First-principles data

| Formula | Symmetry | System | Theory | Remark | Result | measured |
|---|---|---|---|---|---|---|
| rhombohedral SrNi₃ | No. 166 | - | RPA@r2SCAN | doubtful: it includes the strain energy of another functional's geometry | enthalpy of formation 0.04 eV/atom | - |
| tetragonal Sr₂SeH₂ | No. 139 | - | HSE06 | - | calculated min. direct gap 3.240 eV | - |
| monoclinic CoPt₃ | No. 12 | +3.6% equibiaxial strain in (001) | HSE06 | - | DOS near E_F (about ±0.2 eV) 0.440 states/eV per atom; degree of spin polarisation around E_F -33.81 %; maximum spin magnetic moment on a single atom 2.512 μB; energy relative to the unstrained structure 34.68 meV atom⁻¹; ⟨σ_∥⟩ (tension positive) 9.741 GPa | unstrained CoPt3 (Pm-3m): ordered moment 1.64 μB (for Co, polarized neutron diffraction) |
| cubic CuGaSn | No. 216 | - | PBEsol | - | bulk elastic modulus 79 GPa | - |
| monoclinic ordered Hf₀.₅Zr₀.₅Au₂CuZn₂ | No. 12 | - | HSE06 | - | enthalpy of formation -0.30 eV/atom | - |
| Zr3Sn | Pm-3m | - | HISS | - | DOS near E_F (about ±0.4 eV) 0.813 states/eV per atom | - |
| delta-YH₂ | - | - | optB88-vdW | - | DOS near E_F (about ±0.4 eV) 0.226 states/eV per atom | - |
| tetragonal SiO₂ | No. 82 | - | vdW-DF-C09 | doubtful: it includes the strain energy of another functional's geometry | enthalpy of formation -2.70 eV/atom | SiO2 (alpha quartz, P3121): formation enthalpy -910.94 kJ/mol, or -3.1471 eV/atom |
| Ca4Sn2Te7Se | Pm | - | HSE06 | - | average volume per atom 32.0 Å³/atom | - |
| tetragonal AlRuAs | No. 129 | in the MgRuAs lattice | HSE06 | - | calculated bandgap energy 0.00 eV | - |
| orthorhombic Ga₅NP₄ | No. 44 | - | PBEsol | - | enthalpy of formation -0.34 eV/atom | - |
| BaMgAg2 | R-3m | - | PBEsol | - | DOS near E_F (about ±0.2 eV) 0.533 states/eV per atom; mean Fermi velocity ⟨v_F⟩ 5.835 10⁵ m/s; arithmetic mean of the Voigt and Reuss shear moduli 17.70 GPa; E_VRH 45.66 GPa; stiffness matrix element C11 74.70 GPa; stiffness matrix element C12 32.23 GPa | - |
| trigonal GaSnSb | No. 164 | -1.5% axial strain in the [11̄00] direction | MACE-MPA-0 (machine-learned potential) | without LO-TO splitting | highest optical phonon frequency at Γ 205 cm-1 | - |
| Pb4Sn2S2Te3Se | C2 | - | r2SCAN | - | enthalpy of formation -0.48 eV/atom | - |
| trigonal WAlN₂ | No. 156 | - | r2SCAN | - | average volume per atom 11.1 Å³/atom | - |
| antiperovskite La₃InN | No. 221 | - | TM | - | DOS near E_F (about ±0.4 eV) 0.550 states/eV per atom | - |